formula  symmetry  system  theory  remark  result  measured
BiC2Ta  No. 186  -  r2SCAN+rVV10  -  hole mass (harmonic mean over directions) 0.466 m_e  -
F2OSn2  No. 12  uniaxial [001] strain of -2.25%, laterally clamped  LDA  doubtful: the k-points may have missed a band edge, or a crossing of bands  hole mass (harmonic mean over directions) 0.825 m_e  -
IrCo  P63/mmc  +3.6% biaxial strain in the (0001) plane  PET-OMat-S (machine-learned potential)  not the ground state  volume 14 Å³ per atom  -
GeIn2O7Sn  No. 8  -  SevenNet-0 (machine-learned potential)  -  bulk modulus 98 GPa  -
HfO6SiZr  No. 156  -  HSE  -  calculated smallest direct gap 3.869 eV  -
27R-CSi  -  uniaxial [11-20] strain of -1.6%  Vashishta (force field)  -  volume 10 Å³ per atom  unstrained CSi (27-layer polytype, R3m): volume = 10.34 Å³/atom (diffraction)
CdO2Zn  No. 115  -  HSEsol  -  calculated band gap 1.3 eV  -
CTaW  No. 156  -  r²SCAN  -  volume 13 Å³ per atom  -
MoSTe  No. 160  -  r2SCAN+D3(BJ)  -  energy of formation -0.6 eV per atom  -
GeHf2O8W  No. 3  -  GGA-PBEsol  -  volume 14 Å³ per atom  -
B7N8Sb  No. 187  -  PBE+D3(BJ)  -  energy of formation 0.4 eV per atom  -
HfSe2  No. 225  -  GGA-PBEsol  doubtful: it includes the strain energy of another functional's geometry  energy of formation -1.0 eV per atom  -
body-centered cubic Mo  -  -  LDA  -  density 10.63 g/cm³; mean distance to the nearest neighbour 2.690 Å; lattice constant a 3.106 Å; mean distance from the Mo site to its 8 nearest neighbours 2.690 Å  density = 10.2 g/cm³ (cubic), a = 3.146 Å (X-ray powder camera)
scheelite O4SrW  -  uniaxial [001] strain of +2.4%  GGA-PBEsol  -  lowest optical phonon at the zone centre (negative if imaginary) 64.40 cm⁻¹; mean electronic relative permittivity 3.600; long-wavelength refractive index (mean over directions) 1.897; birefringence (extraordinary less ordinary index) 0.019  unstrained O4SrW (I41/a): refractive index = 1.8719 (at 589 nm, along c)
Co3GaGeMn3  No. 99  -  optB86b-vdW  -  net moment 1.2 μB per atom  -
NaAg4Sn2  R-3m  -  SevenNet-0 (machine-learned potential)  -  elastic constant C11 87.40 GPa; elastic constant C12 52.27 GPa; elastic constant C13 26.81 GPa; elastic constant C33 28.46 GPa; elastic constant C44 3.99 GPa  -
CNTaV  No. 156  (10-10) plane strained biaxially by +4.5%, remaining dimensions unchanged  GGA-PBEsol  -  mean distance to the nearest neighbour 2.166 Å; shortest distance from N to its first shell of neighbours 2.165 Å; longest distance from N to its first shell of neighbours 2.273 Å  -
GeSiTaTi  No. 59  (100) plane strained biaxially by +2.4%, remaining dimensions unchanged  r²SCAN  -  mean distance to the nearest neighbour 2.601 Å; shortest distance from Si to its first shell of neighbours 2.566 Å; longest distance from Si to its first shell of neighbours 3.039 Å  -
CrHfN3Ti  No. 44  -  GGA-PBEsol  -  energy of formation -1.5 eV per atom  -
MgCd5S6  Cm  -  GGA-PBE  -  mean distance from the Cd site to its 4 nearest neighbours 2.563 Å  -
CHfNTi  No. 123  uniaxial [001] strain of +1.6%  PET-OMAD-S (machine-learned potential)  -  volume 11 Å³ per atom  -
HfO8TiV2  No. 44  (001) in-plane biaxial strain of -0.8%  PET-OMat-S (machine-learned potential)  -  volume 11 Å³ per atom  -
HgMgTe3Zn  No. 156  ordering with P3m1 symmetry, 50% of pairs unlike  r2SCAN+SOC  doubtful: it includes the strain energy of another functional's geometry  energy relative to the P3m1 order with 33% unlike pairs 0.250 meV/atom  -
Ge2InTe5Y  No. 156  -  rev-vdW-DF2  -  energy of formation -0.5 eV per atom  -
AlCa2NbO6  No. 123  -  HSE06@PBE  -  calculated smallest direct gap 3.683 eV  -
CaCoIn3Tl  No. 51  -  GGA-PBE  -  volume 23 Å³ per atom  -
Pb3S4Sn  No. 65  -  GGA-PBE  -  calculated band gap 0.0 eV  -
trigonal Te  No. 152  (11-20) in-plane biaxial strain of +1.5%  PBE+D3(BJ)  -  strain normal to the (11-20) plane -1.159 %  -
CNNbTi  No. 123  -  GGA-PBEsol  -  lowest optical phonon at the zone centre (negative if imaginary) 240.4 cm⁻¹  -
BCTa4  No. 124  -  r²SCAN  -  density 15.61 g/cm³; mean distance to the nearest neighbour 2.421 Å; lattice constant a 5.663 Å; lattice constant c 4.952 Å  -
GaSbSe3  -  two-dimensional structure, both in-plane lattice constants changed by +3%  r²SCAN  -  energy relative to the unstrained cell 17.47 meV/atom; mean in-plane stress, positive in tension 4.068 N/m  -
La2Ti2O5S  P4/mmm  -  GGA-PBEsol  -  lattice constant a 3.945 Å; lattice constant c 8.632 Å; density 6.001 g/cm³; mean distance to the nearest neighbour 2.151 Å  -